Calculated properties

HSE06 predicts that tetragonal In4GeS3 [I4/mmm, no. 139] has a computed VBM–CBM gap of 0.0 eV.
r2SCAN+rVV10 gives Ba5Sb2O2 [P4/mmm] a computed VBM–CBM gap of 0.6 eV.
HSE06 predicts that tetragonal BaSr2Ti2O7 [I4/mmm, no. 139] has a computed VBM–CBM gap of 3.4 eV.
r2SCAN+U gives monoclinic Gd2Mo3O12 a computed VBM–CBM gap of 3.6 eV.
r2SCAN+rVV10 predicts that NaScCl4 [Pbcn] has a computed VBM–CBM gap of 4.2 eV.
HSE06 predicts that tetragonal LiTlS [P4/nmm, no. 129] has a computed VBM–CBM gap of 1.6 eV.
r2SCAN predicts that orthorhombic Ti4ZnN2 [Cmcm, no. 63] has a computed VBM–CBM gap of 0.0 eV.
r2SCAN+rVV10 predicts that Mg2Al2S5 [P-3m1] has a computed VBM–CBM gap of 2.4 eV.
r2SCAN predicts that tetragonal SrAuAl6 [P4/mmm, no. 123] has a computed VBM–CBM gap of 0.0 eV.
DD-r2SCANH with spin-orbit coupling predicts that Sr9Ag2Zn4O14 [C2/m] has a computed VBM–CBM gap of 4.5 eV.
HSE06 gives NaGaTe2 [I4/mcm] a computed VBM–CBM gap of 0.9 eV.
r2SCAN+U predicts that 2H-BaNiO3 has a computed VBM–CBM gap of 1.9 eV.
r2SCAN+U predicts that orthorhombic BaMn2O4 [Pbcm, no. 57] has a computed VBM–CBM gap of 2.6 eV.
r2SCAN predicts that rhombohedral Mg4Pd3 [R-3, no. 148] has a computed VBM–CBM gap of 0.0 eV.
r2SCANh predicts that tetragonal Zr3Pd4Sb4 [I-42m, no. 121] has a computed VBM–CBM gap of 1.1 eV.
r2SCAN predicts that Heusler ScCo2Sn has a computed VBM–CBM gap of 0.0 eV.
r2SCAN+rVV10 predicts that monoclinic Si(PO4)(OH) [P21/c, no. 14] has a computed VBM–CBM gap of 6.8 eV.
HSE06 gives tetragonal Ba2AgInP2F2 [P-4m2, no. 115] a computed VBM–CBM gap of 1.0 eV.
HSE06 gives monoclinic YZrF7 [P21, no. 4] a computed VBM–CBM gap of 8.4 eV.
HSE06 predicts that triclinic CsTe2S4 [P1, no. 1] has a computed VBM–CBM gap of 2.3 eV.
HSE06 predicts that rhombohedral NiGe(BO3)2 [R-3, no. 148] has a computed VBM–CBM gap of 5.7 eV.
GW (G₀W₀@r2SCAN) predicts that chalcopyrite LiInTe2 has a computed VBM–CBM gap of 2.7 eV. When it is measured, the band gap is 1.46 eV (chalcopyrite).
r2SCAN+U predicts that Fe2TiO5 [Cmcm] has a computed VBM–CBM gap of 2.6 eV. Experimentally, it has a band gap of 2.18 eV.
r2SCAN predicts that cubic CuVO3 [Im-3, no. 204] has a computed VBM–CBM gap of 0.0 eV.
HSE06 predicts that monoclinic Bi2(SeO3)2(SeO4) [C2/c, no. 15] has a computed VBM–CBM gap of 5.0 eV.
HSE06 gives BaAuO2 [C2/m] a computed VBM–CBM gap of 2.8 eV.
DD-RSH-CAM predicts that orthorhombic Ca2BN2Cl [Pnma, no. 62] has a computed VBM–CBM gap of 5.7 eV. In the lab, it shows a band gap of 3.99 eV (powder, diffuse reflectance).
HSE06 gives rhombohedral ScInO3 [R-3, no. 148] a computed VBM–CBM gap of 4.9 eV.